First-principles data

[DFT (PBEsol)] cubic ZrRu2In (No. 225): atomic volume = 16 Å^3/atom
[r2SCAN meta-GGA] Y3Sc2GaN6 (P4/mmm): directional harmonic mean hole mass ⟨1/mh*⟩⁻¹ = 0.356 m0
[DFT (PBEsol)] MgBe5S2Te4 (P3m1), -3% uniaxial strain along [0001] (remark: without LO-TO splitting): highest optical phonon frequency at Γ = 628 1/cm
[DFT (PBEsol)] triclinic Na2InAlSe3S (No. 1): bulk modulus = 27 GPa
[DFT (PBEsol)] rhombohedral GaAl2B2N5 (No. 160) (remark: without LO-TO splitting): highest optical phonon frequency at Γ = 1182 1/cm
[HSE06 hybrid DFT] ScAlTe3 (P21/m): effective mass of electrons = 0.39 m0
[PET-OMat-S (machine-learned potential)] tetragonal Ti4Fe (No. 87), pressurized to 6 GPa: atomic volume = 15 Å^3/atom
[HSE06 hybrid DFT] monoclinic Cd4SnGeO8 (No. 12), under biaxial strain of +1% in the (010) plane: a-axis lattice constant = 11.35 Å, lattice constant b = 6.290 Å, c = 6.329 Å, calculated density = 6.791 g/cm³, mean nearest-neighbour distance = 2.027 Å, min. Ge–1NN distance = 1.861 Å
[DFT (PBEsol)] tetragonal BaCd2Sb (No. 99): bulk modulus = 34 GPa
[DFT-LDA] alpha-bismuth(III) selenide, uniaxial [0001] strain of -3%: lowest zone-centre optic mode frequency (negative when imaginary) = 48.53 1/cm
[DFT (PBEsol)] LaBiO2I2 (P4mm): atomic volume = 25 Å^3/atom
[DFT (PBEsol)] orthorhombic InGa2P3 (No. 36), under biaxial strain of +1.2% in the (100) plane: strain-induced change in total energy = 3.183 meV per atom, ⟨σ∥⟩ (tension positive) = 1.936 GPa
[DFT-LDA] CaLaAg2 (Fm-3m): near-Fermi-level density of states (DOS, window half-width ≈ 0.2 eV) = 0.716 states/eV per atom, mean Fermi speed = 4.443 10⁵ m/s
[SCAN+rVV10] tetragonal yttrium orthovanadate (No. 141): atomic volume = 13 Å^3/atom; vs expt.: volume = 13.28 Å³/atom (diffraction)
[HSE06 hybrid DFT] orthorhombic CsK2Br3 (No. 71): theoretical Eg = 5.4 eV
[r²SCAN+D3(BJ)] tetragonal NaLiAl2Te4 (No. 82): lowest zone-centre optic mode frequency (negative when imaginary) = 43.87 1/cm, orientationally averaged electronic relative permittivity εr,∞ = 5.348, orientationally averaged refractive index in the long-wavelength limit = 2.312, birefringence n∥ − n⊥ relative to the optic axis = 0.024
[PET-OMAD-S (machine-learned potential)] orthorhombic Al2NP (No. 26) (remark: without LO-TO splitting): highest optical phonon frequency at Γ = 654 1/cm
[DFT (PBEsol)] tetragonal Sc2ZnGeN4 (No. 82), +2.4% (110) biaxial strain, out-of-plane dimension fixed: strain-induced change in total energy = 15.44 meV per atom, ⟨σ∥⟩ (tension positive) = 7.744 GPa
[r²SCAN0] trigonal KPtO6I (No. 149), under biaxial strain of +1.5% in the (11-20) plane: theoretical Eg = 4.8 eV
[r2SCAN meta-GGA] orthorhombic Ti3V3Mo2WCo3 (No. 44): atomic volume = 14 Å^3/atom
[HSE06 hybrid DFT] In3Ga2P3Sb2 (R3m), +1% uniaxial strain along [1-100]: atomic volume = 27 Å^3/atom
[DD-r²SCANH] tetragonal Li7O2I3 (No. 139): theoretical Eg = 6.4 eV
[DFT (PBEsol)] TiTaWAl (F-43m): ν (Hill average) = 0.355, polycrystalline P-wave velocity = 4.909 km s⁻¹, polycrystalline transverse sound velocity = 2.330 km s⁻¹, Debye temperature (elastic) = 309.1 K
[RPA@r²SCAN] trigonal NaSrLaBr6 (No. 143): ΔHf = -2.3 eV atom⁻¹